{"compound": "HfTlRbSe3", "space_group": "No. 11", "method": "G0W0 with spin-orbit coupling", "computed energy gap [eV]": 2.1}
{"compound": "RbNa2NbO4", "space_group": "I-42m", "method": "HSE06", "computed energy gap [eV]": 5.8}
{"compound": "Ga2CaP2", "space_group": "No. 194", "method": "HSE06", "computed energy gap [eV]": 0.7}
{"compound": "Li2NiMnP2O8", "space_group": "No. 26", "method": "r²SCAN+U", "computed energy gap [eV]": 2.9}
{"compound": "FeDyO3 orthoferrite", "method": "r²SCAN+U", "remark": "4f levels left out", "computed energy gap [eV]": 2.7, "measured": "FeDyO3 (Pnma): band gap = 2.1 eV (nanostructure)"}
{"compound": "β-SnNa", "method": "HSE06", "computed energy gap [eV]": 0.7}
{"compound": "Ag3AsS4", "space_group": "No. 121", "method": "HSE06", "computed energy gap [eV]": 1.5}
{"compound": "SiO2", "space_group": "No. 122", "method": "HSE06", "computed energy gap [eV]": 7.7, "measured": "SiO2 (quartz, P3121): band gap = 9.0 eV (approximate)"}
{"compound": "RhSbS", "space_group": "No. 198", "method": "HSE06", "computed energy gap [eV]": 1.5}
{"compound": "Mn(SeO3)2", "space_group": "P21/c", "method": "HSE06", "computed energy gap [eV]": 3.4}
{"compound": "Dy2Ni3Ga5", "space_group": "Ibam", "method": "r2SCAN", "remark": "4f levels left out", "computed energy gap [eV]": 0.0}
{"compound": "Ba2AsCl", "space_group": "No. 166", "method": "HSE06", "computed energy gap [eV]": 1.7}